First-principles data

## PdNiAuIn (Pmmm), -2% biaxial strain in the (001) plane
WC results
remark: doubtful
average Fermi velocity: 4.135 10⁵ m/s

## bcc V, under uniaxial strain of +0.75% in the [111] direction
r2SCAN+rVV10 results
average Fermi velocity: 4.133 10⁵ m/s
direction-averaged Drude plasma frequency: 8.246 eV
intraband plasma energy for polarisation parallel to the basal plane: 8.228 eV
intraband plasma energy for polarisation parallel to the c axis: 8.281 eV
(ρλ)_avg over directions: 3.503 10⁻¹⁶ Ω m²
ρ_0λ within the basal plane: 3.522 10⁻¹⁶ Ω m²
measured: unstrained V (Im-3m): plasma energy = 5.29 eV (from infrared Drude fit, optical), plasma energy = 5.16 eV (Drude fit by eye to infrared optical constants), plasma energy = 4.9 eV (295 K, Drude fit)

## PtNiCu2 (P4/mmm)
HSE06 hybrid DFT results
remark: doubtful
average Fermi velocity: 5.473 10⁵ m/s

## AgIn (Cmcm)
r2SCAN+D3(BJ)-ATM results
remark: doubtful
average Fermi velocity: 10.85 10⁵ m/s